When tetragonal cadmium tin oxide (CdSn₃O₄) (I4mm) is calculated with HSE06+D3, the atomic volume is 16.8 Å3/atom.
We ran PET-OMat-S (machine-learned potential) on rhombohedral zinc indium iron oxide (Zn₃InFeO₆) (R3m) and found that its atomic volume is 12.4 Å3/atom.
When triclinic C₁₀H₁₈Br₂N₄S₂Sn (P1̄) (at 1.5 GPa) is calculated with r2SCAN+D3(BJ)-ATM, the atomic volume is 10.2 Å3/atom. Experiment gives C10H18Br2N4S2Sn (P-1) at ambient pressure a volume of 11.75 Å³/atom (293 K, diffraction).
We ran DFT (LDA) on tetragonal zinc lutetium aluminum sulfide (ZnLuAlS₄) (I4̄) and found that its atomic volume is 19.7 Å3/atom.
When trigonal chromium vanadium molybdenum nitride (CrV₂MoN₄) (P3̄m1) (-1% biaxial strain in the (0001) plane) is calculated with PET-OMAD-S (machine-learned potential), the atomic volume is 8.4 Å3/atom.
We ran r2SCAN+D3(BJ) on monoclinic VPtS₂Te₂ (P2/m) and found that its atomic volume is 22.5 Å3/atom.
We ran DFT-PBEsol on tetragonal Ru-Ni compound Ru₃Ni (P4/mmm) and found that its atomic volume is 12.7 Å3/atom.
When tetragonal Ag-Hg-Ga compound Ag₆HgGa (P4/mmm) is calculated with r2SCAN+SOC, the atomic volume is 17.6 Å3/atom.
We ran r2SCAN+D3(BJ) on monoclinic C₂H₂N₆O₄ (P2₁/c) (at 6 GPa) and found that its atomic volume is 8.9 Å3/atom. Experimentally, C2H2N6O4 (P21/c) at ambient pressure has a volume of 11.47 Å³/atom (293 K, diffraction).
When rhombohedral ZnAl₂GeO₆ (R3) is calculated with DFT (LDA), the atomic volume is 9.0 Å3/atom.
We ran PET-MAD-S 1.6 (machine-learned potential) on rhombohedral Pb₄ZnSeTe₄ (R3m) and found that its atomic volume is 32.5 Å3/atom.
We ran DFT (r2SCAN) on tetragonal Ga₃AsBi₂ (P4/mmm) and found that its atomic volume is 23.2 Å3/atom.
We ran hybrid DFT (HSE06) on orthorhombic lithium bismuth antimonide (Li₉BiSb₂) (Immm) (+1.5% biaxial strain in the (001) plane) and found that its atomic volume is 18.2 Å3/atom.
We ran hybrid DFT (HSE06) on rhombohedral rubidium potassium copper phosphide (RbK₂Cu₃P₂) (R3̄m) (+1.5% uniaxial strain along [11-20]) and found that its atomic volume is 24.6 Å3/atom.
We ran MACE-MPA-0 (machine-learned potential) on Y2ScNbO7 (Cmcm) and found that its atomic volume is 13.0 Å3/atom.
We ran DFT (r2SCAN) on orthorhombic lanthanum indium selenide (La₄In₅Se₁₃) (Pbam) and found that its atomic volume is 27.2 Å3/atom.